Calculated properties

DFT-PBE predicts that AlB2-type YB2 in P6/mmm (-2% biaxial strain in the (0001) plane) has a cell volume per atom of 11.7 A^3/atom. Experimentally, unstrained YB2 (P6/mmm) has a volume of 12.12 Å³/atom (diffraction).